crystal & space group & case & theory & remark & result & measured \\
\hline
PtPd₅Ag₄(110) & No. 123 & thickness t = 7.9 Å & r²SCAN & - & WF 4.8 eV & - \\
CaPb4Te5 & I4/m & - & r²SCAN & - & calculated electronic band gap 1.5 eV & - \\
Ir₄Co₅ & No. 139 & - & vdW-DF2 & - & magnetic moment 0.3 μ_B/atom & - \\
Nb₃Au(110) & No. 123 & thickness t = 9.5 Å & HISS & - & calculated electronic band gap 0.0 eV & bulk Nb3Au (Pm-3n): band gap = 0 eV (a metal, no gap) \\
Nb₂CSb(11-20) & No. 166 & thickness t = 8.2 Å & PBEsol & - & E_surf 2.1 J/m² & - \\
BaTi₄O₆ & No. 123 & - & HSE12s & - & DOS near E_F (about ±0.4 eV) 0.332 states/eV per atom & - \\
In5Al2As7 & P1 & neutral In-on-As antisite (site 6 of 7), 28-atom cell, from the pure elements & HSE06 & doubtful: it includes the strain energy of another functional's geometry & formation enthalpy 2.9 eV & - \\
Pt₈Ga(110) & No. 139 & thickness t = 11.7 Å & HSE06 & doubtful: it includes the strain energy of another functional's geometry & E_surf 2.0 J/m² & - \\